Calculated properties

We ran DFT (PBE) on FMnSbSr in P4/nmm, #129 and found that its calculated smallest direct gap is 0.820 eV. We ran SevenNet-0 (machine-learned potential) on Cs2F6Sn in P-3m1, #164 and found that its volume is 20.8 Å³/atom. When ordered BaTi0.5Zr0.5O3 in P4mm, #99 is calculated with rigid-ion Morse (force field) (remark: doubtful), the volume is 13.8 Å³/atom. When Cr2In6O8Sn in Immm, #71 is calculated with PBE+U, the lattice constant a is 7.310 Å, the lattice constant b is 7.334 Å and the lattice constant c is 11.12 Å. When ClNPb2 in R-3m, #166 is calculated with DFT-LDA, the elastic constant C33 is 126.8 GPa, the elastic constant C44 is 34.59 GPa, the Poisson's ratio (Hill average) is 0.349, the longitudinal speed of sound in a polycrystal is 3.278 km/s, the transverse speed of sound in a polycrystal is 1.579 km/s and the elastic Debye temperature is 192.0 K. When ordered Cd0.25Zn0.75S in P3m1, #156 is calculated with HSE06@PBE, the calculated smallest direct gap is 2.499 eV. When Cd0.25Zn0.75S (alloy, P63mc) is measured, the band gap is 3.2 eV (film, optical absorption). We ran r2SCAN meta-GGA on Ba2IrO4 in I4/mmm (remark: without LO-TO splitting) and found that its highest zone-center phonon frequency is 573 cm-1. We ran DFT-LDA on Li3AlGa2S3Se3 in Cm and found that its calculated smallest direct gap is 0.980 eV. When GeMgO3 in R32, #155 ((11-20) plane strained biaxially by +0.8%) is calculated with DFT (PBE), the mean electron effective mass is 0.29 m_e. We ran RPBE on face-centered cubic Ru and found that its bulk modulus is 292 GPa. As measured, Ru (hcp, P63/mmc) has a bulk modulus of 319.1 GPa (powder, 300 K, XRD compression curve to 151 GPa). We ran DFT (PBE) on Al2O3 in R-3m (on the lattice of V2O3) and found that its mean distance to the nearest neighbour is 1.749 Å and its mean distance from the Al site to its 3 nearest neighbours is 1.749 Å. We ran DFT (PBE) on Ba4O15PbTi5 in P4/mmm, #123 (-1.5% uniaxial strain parallel to [110]) and found that its energy relative to the unstrained cell is 2.592 meV/atom and its uniaxial stress, positive in tension is -4.087 GPa. We ran DFT (PBEsol) on B2Fe in P6/mmm, #191 (+2.4% uniaxial strain parallel to [0001]) and found that its density of states within about 0.2 eV of the Fermi level is 0.801 states/eV per atom, its mean Fermi velocity is 2.785 10⁵ m/s, its spin polarisation near the Fermi level is -57.27 %, its largest spin moment on one atom is 0.643 μB and its uniaxial stress, positive in tension is 5.129 GPa. We ran DFT (PBEsol) on HgMgS6Zn4 in R3m, #160 and found that its volume is 21.2 Å³/atom. When ordered SnS1.75Se0.25 in R3m, #160 (under biaxial strain of +3.6% in the (0001) plane, other dimensions fixed) is calculated with DFT (PBEsol), the hole mass (harmonic mean over directions) is 0.822 m_e, the energy relative to the unstrained cell is 17.17 meV/atom and the mean in-plane stress, positive in tension is 3.070 GPa. We ran RPBE on SnGeSi in Imma and found that its formation energy is 0.12 eV/atom. When InPt in Pm-3m, #221 is calculated with PET-OMat-S (machine-learned potential), the longitudinal speed of sound in a polycrystal is 3.446 km/s, the transverse speed of sound in a polycrystal is 1.371 km/s and the elastic Debye temperature is 175.6 K. When Pd is calculated with DFT (PBEsol), the density of states within about 0.2 eV of the Fermi level is 2.126 states/eV per atom, the mean Fermi velocity is 2.945 10⁵ m/s, the shear modulus (Hill average) is 52.05 GPa, the Young's modulus (Hill average) is 143.9 GPa, the elastic constant C11 is 243.5 GPa and the elastic constant C12 is 184.6 GPa. In experiments on Pd (Fm-3m), the shear modulus is 46.1 GPa (fcc), the Young's modulus is 115 GPa (fcc, 293 K, static), the C11 is 227.1 GPa (single crystal, 300 K) and the C12 is 177.1 GPa (single crystal, 293 K, ultrasonic). We ran DFT (PBE) on ordered Cd0.5Zn0.5Se in P3m1, #156 and found that its volume is 26.5 Å³/atom. When YLuAl2O6 in P-3m1 is calculated with DFT (PBE), the formation energy is -3.26 eV/atom. When SnGeS2 in R3m is calculated with PET-OMAD-S (machine-learned potential), the elastic constant C44 is 31.18 GPa, the Poisson's ratio (Hill average) is 0.317, the longitudinal speed of sound in a polycrystal is 3.948 km/s, the transverse speed of sound in a polycrystal is 2.044 km/s and the elastic Debye temperature is 245.4 K. We ran PET-MAD-S 1.6 (machine-learned potential) on zinc-blende HgSe in F-43m, #216 (at 1 GPa) and found that its volume is 29.2 Å³/atom. Experimentally, HgSe (F-43m) at ambient pressure has a volume of 28.07 Å³/atom (diffraction). When BiH6Li in R-3, #148 is calculated with DFT (PBEsol), the elastic constant C44 is 17.10 GPa, the Poisson's ratio (Hill average) is 0.238, the longitudinal speed of sound in a polycrystal is 2.772 km/s, the transverse speed of sound in a polycrystal is 1.626 km/s and the elastic Debye temperature is 250.9 K. When CdMnTe2 in Cm, #8 (under biaxial strain of +1.5% in the (001) plane, other dimensions fixed) is calculated with DFT (PBEsol) (remark: doubtful), the hole mass (harmonic mean over directions) is 0.359 m_e and the energy relative to the unstrained cell is 3.971 meV/atom.